At the r2SCAN meta-GGA level, Sr4LiB3N6 (No. 229) shows a theoretical band gap of 2.59 eV.
According to r2SCAN meta-GGA, LiLuO2 (R-3m) has an electronic part of the relative permittivity (εel) of 3.69, a lowest optic-mode frequency ω_opt,min of 83 1/cm, a top of the phonon spectrum at Γ with the LO–TO correction applied of 584 1/cm and a Li vibrational wavenumber (in phase with its own images) of 277 1/cm.
According to r2SCAN meta-GGA, PdNaCsC2 (No. 25) has an enthalpy of formation of 0.05 eV/atom.
According to r2SCAN+D4, ThNF (No. 166) has a volumetric mass density of 9.41 g cm⁻³ and an energy relative to competing phases of -120 meV/atom.
At the r2SCAN meta-GGA level, BaCeN2 (P63/mmc) shows an enthalpy of formation of -1.28 eV/atom.
According to HSE06 hybrid DFT, HfSn2S6 (P-31m) has a theoretical Eg^dir of 1.75 eV.
At the GGA-PBEsol level, PdNaH3 (No. 221) shows a resistivity of a square wire of width 8 nm at 300 K of 6.6 μΩ-cm.
At the r2SCAN meta-GGA level, CsPd4PTe2 (P4/mmm) shows a volumetric mass density of 7.37 g cm⁻³, an energy relative to competing phases of 118 meV/atom, a cohesive energy (E_coh) of 3.67 eV/atom and a DOS(EF) of 0.70 per eV per atom.
According to a Pourbaix diagram (r2SCAN, with tabulated energies of ions and oxides), AlAg2Ti2 (No. 139) (pH: 7) has a ΔG_pbx (pH 7, 1.23 V) of 5.41 eV/atom, a fraction of atoms, not counting oxygen and hydrogen, that pass into solution or the gas phase at pH 7 and a potential of 1.23 V of 40 % and a volume of O-bearing solid corrosion products normalized to the volume of material consumed (pH 7, 1.23 V) of 1.3.
At the HSE06 hybrid DFT level, Lu3SbO6 (No. 146) shows a theoretical band gap of 3.91 eV.
At the r2SCAN meta-GGA level, CdScAsSe (No. 156) shows an enthalpy of formation of -1.11 eV/atom.
According to r2SCAN meta-GGA, BaC4O4 (No. 88) has a volumetric mass density of 3.42 g cm⁻³, an energy relative to competing phases of 362 meV/atom and a cohesive energy (E_coh) of 6.10 eV/atom.